When lanthanum indate (Cmcm) is calculated with r²SCAN, the volume per atom is 14 A^3/atom. Experimentally, LaInO3 (Pnma) has a volume of 13.97 Å³/atom (295 K, diffraction).
When GdReO4I2 (I-4m2) is calculated with r²SCAN, the formation energy is -2.0 eV/atom.
When low-cristobalite aluminum orthophosphate is calculated with r2SCAN+U, the volumetric mass density is 2.30 g cm⁻³ and the formation energy ΔEcp relative to the most competing phases is 7 meV atom⁻¹. As measured, it has a density of 2.28 g/cm³ (orthorhombic (pseudotetragonal), calculated from X-ray cell).
We ran r2SCAN+rVV10 on Mg₂PoTe (P-6m2) and found that its theoretical E_gap is 1.1 eV.